Zn3SeS2 (#43) by r2SCAN's bands fitted to HSE06's (with spin-orbit coupling) => band gap of the bands used, in HSE06 with spin-orbit coupling 2.98 eV
MgHgSnSiP4 (I-4), (103) surface by r2SCAN => surface energy 0.82 J/m²
GaV2O6 (Cm) by r2SCAN+U => volume 12.4 Å³ per atom
Ba2CoO3 (#71) by r2SCAN+rVV10, with HSE06's ε∞ => highest vibration at Γ, with the longitudinal shift 643 cm⁻¹, total width of the hyperbolic ranges 435 cm⁻¹
Sc7Ga2Te2 (#44) by r2SCAN+rVV10 => volume 22.5 Å³ per atom
ZnIn2SiN4 (#121) by HSE06 => calculated least direct gap 2.29 eV
Cd2ZnSe2S (Cmc21) by AMSET without the carriers' screening of phonons (r2SCAN's bands fitted to HSE06's, with spin-orbit coupling) => mobility of electrons at 600 K by AMSET 116 cm²/(V s), peak power factor with electrons at 600 K by AMSET 3.8 μW/(cm K²), Seebeck coefficient with 10¹⁹ electrons per cm³ at 600 K by AMSET -160 μV/K, peak figure of merit with electrons at 600 K for an assumed lattice 0.19, mobility of electrons at 600 K by AMSET along the second-best axis 116 cm²/(V s), rate at which polar phonons scatter electrons in the pure crystal at 600 K 92.5 per ps
Y5SiTe4(001) (#87) by r2SCAN+rVV10 => work function 3.06 eV
Ba3Ca4(001) (#139) by r2SCAN => work function 2.22 eV
Ba2Al2O5 (#61) by HSE06 => volume 15.4 Å³ per atom
SrAs2P (#12) by r2SCAN+rVV10 => density 4.64 g/cm³, energy above competing phases 11 meV/atom, cohesive energy 3.66 eV/atom
monoclinic aluminum orthoniobate by r2SCANh => net magnetic moment 0.00 μB per atom
NaGaGe2O6 pyroxene by r2SCAN => lattice thermal conductivity along a at 300 K by the Boltzmann equation in r2SCAN 3.06 W/(m K), lattice thermal conductivity along b at 300 K by the Boltzmann equation in r2SCAN 3.40 W/(m K), lattice thermal conductivity along c at 300 K by the Boltzmann equation in r2SCAN 4.53 W/(m K), free path beyond which half of the heat is carried at 300 K by the Boltzmann equation in r2SCAN 20.5 nm, mean lattice thermal conductivity with one isotope of each element at 300 K by the Boltzmann equation in r2SCAN 3.73 W/(m K), share of the heat-carrying phonons' scattering that is by four-phonon collisions at 300 K by the Boltzmann equation in r2SCAN 13.9 %
BiTiRuO6(11-22) (#149) by r2SCAN => surface energy 0.73 J/m²
NaAgGa6(210) (#123) by r2SCAN => work function 4.05 eV
Ba7Ti2Nb4O21 (#166) by Meep, on r2SCAN with the gap of HSE06 => wire-grid extinction ratio at 193 nm 38.1 dB, wire-grid transmittance at 193 nm 26 %
Fe3Rh (#123) by r2SCAN => density 8.93 g/cm³, energy above competing phases -13 meV/atom, cohesive energy 5.02 eV/atom, states at Fermi level 0.32 per eV per atom
SrCaGe (#62) by an independent-particle absorption spectrum (r2SCAN, shifted to HSE06's gap) => calculated height of the onset of absorption above the band gap 0.05 eV, birefringence at 589 nm 0.653, refractive index at 589 nm 4.36
Y2TeS2 (#164) by HSE06+D3 => net magnetic moment 0.00 μB per atom
cobalt(II) aluminate spinel by HSE06 => calculated band gap 5.09 eV [experiment: CoAl2O4 (Fd-3m): band gap 3.9 eV (powder, nanostructure, diffuse reflectance)]
YAgSb (#216) by r2SCAN+rVV10 => shear modulus 14 GPa, Young's modulus 38 GPa
MgPd5Te (P4/mmm) by PBEsol => net magnetic moment 0.00 μB per atom
V4O9 (#62) by r2SCAN => shear modulus 48 GPa, Young's modulus 127 GPa
Tl2Ti4O9 (#12), gap: HSE06, wavelength: 589, thickness: 500 by r2SCAN with independent particles and HSE06's gap => spread of the onset of absorption between polarisations 0.17 eV, absorption coefficient at 589 nm 0.00 per μm, limiting solar efficiency of a film 500 nm thick 0.0 %, electronic permittivity by independent particles 5.06, Abbe number 20.2